Computed values

hybrid DFT (HSE06) predicts that Nb3CrAl2B2 [P3m1, no. 156] has a volume per atom of 14.1 A^3/atom. DFT-PBEsol predicts that Ba2NbMoO6 [Fm-3m, no. 225] (remark: not the ground state) has a formation energy per atom of -2.73 eV/atom. optB88-vdW predicts that CaSrTi2O6 [I-42m] (at 4 GPa) has a computed energy band gap of 2.25 eV. DFT (r2SCAN) predicts that antifluorite magnesium silicide (+0.8% [111] uniaxial strain) has a ΔE vs. the undeformed cell of 0.492 meV atom⁻¹ and a uniaxial tensile stress (negative in compression) of 0.930 GPa. hybrid DFT (HSE06) gives WCo4Pt [F-43m] (remark: doubtful) a volume per atom of 12.9 A^3/atom. DFT-PBEsol predicts that TaVIr2 [P4/mmm, no. 123] (ordered P4/mmm structure with 100% unlike-atom pairs) (remark: doubtful) has an E − E(P4/mmm order, 0% unlike pairs) of -0.247 meV atom⁻¹. DFT (r2SCAN) gives RbCrS2O8 [P-3, no. 147] a volume per atom of 13.8 A^3/atom. SevenNet-0 (machine-learned potential) gives Cr3Al [Pm-3n, no. 223] a bulk modulus K of 185 GPa. DFT (r2SCAN) gives Cs2TeCl4I2 [I4/m] a direction-averaged hole mass m_h (harmonic mean) of 2.005 m0, a G_VRH of 5.93 GPa, a Young's modulus (Voigt–Reuss–Hill average) of 15.19 GPa, an elastic tensor component C11 of 19.97 GPa and an elastic tensor component C12 of 7.08 GPa. rMS-RPBEl predicts that Cr2Mn3Al [P4/mmm, no. 123] (under 2.5 GPa) has a DOS within ~0.2 eV of E_F of 0.478 states/eV per atom. MACE-MPA-0 (machine-learned potential) predicts that Ta2Ir5RuAl4 [I4/mmm, no. 139] has an elastic tensor component C44 of 131.5 GPa, a Poisson's ratio (Voigt–Reuss–Hill average) of 0.290, an isotropic aggregate V_P of 5.422 km s⁻¹, a transverse acoustic velocity v_T in polycrystalline form of 2.949 km s⁻¹ and a θ_D from elastic constants of 401.9 K. PBEsol+D3(BJ) gives HgN6 [P21/c, no. 14] (biaxial ε_∥ = +1.5%, (100) plane) a direction-averaged hole mass m_h (harmonic mean) of 2.437 m0. PET-OMAD-S (machine-learned potential) predicts that ordered Y2Si0.5Ge0.5Te [Imma, no. 74] (ordered Imma structure with 46% unlike-atom pairs) has a volume per atom of 26.5 A^3/atom. r2SCAN+D3(BJ) gives C18H12AuS12 [P-1, no. 2] a volume per atom of 12.7 A^3/atom. Experimentally, it has a volume of 13.08 Å³/atom (300 K, diffraction). DFT-PBEsol gives Pb5GeSe3S3 [P4/mmm, no. 123] a frequency of the lowest Γ-point optical mode (negative values denote imaginary frequencies) of -96.29 cm⁻¹. DFT-PBEsol gives ordered Sc4As0.5P0.5Bi3 [Immm, no. 71] (biaxial ε_∥ = +0.5%, (100) plane) a volume per atom of 24.4 A^3/atom. DFT-PBEsol gives HfTa4 [Fmmm] a volume per atom of 18.3 A^3/atom. optB86b-vdW+SOC predicts that CoNi2In [I-4m2] has a DOS within ~0.2 eV of E_F of 1.393 states/eV per atom, a largest single-site spin moment (m_max) of 1.259 μB and a magnitude of the largest atomic orbital magnetic moment of 0.085 μB. BLYP predicts that PbCd3S2Se2 [R3m, no. 160] has a direction-averaged hole mass m_h (harmonic mean) of 0.717 m0. HSE06+D3 predicts that HfOI2 [R3m] (at 0.5 GPa) has a computed minimum direct band gap of 1.889 eV and a median optical transition energy of 6.416 eV. DFT (LDA) predicts that CaMgGe2P4 [I-4, no. 82] has a direction-averaged hole mass m_h (harmonic mean) of 0.317 m0. DFT (r2SCAN) predicts that MnScSb2 [P-3m1, no. 164] has a volume per atom of 23.7 A^3/atom. DFT (r2SCAN) predicts that CdGeZn2O4 [P2/m, no. 10] has a mass density of 6.899 g cm⁻³, a mean nearest-neighbour distance of 2.208 Å, a unit-cell parameter a of 5.466 Å, a unit-cell parameter b of 3.170 Å, a lattice constant c of 5.585 Å and a cell angle beta (conventional cell) of 109.2 degrees. optB88-vdW predicts that tetragonal barium tungstate (+4.5% shear deformation between [001] and [110]) (remark: doubtful) has a conduction-band effective mass of 1.55 m0.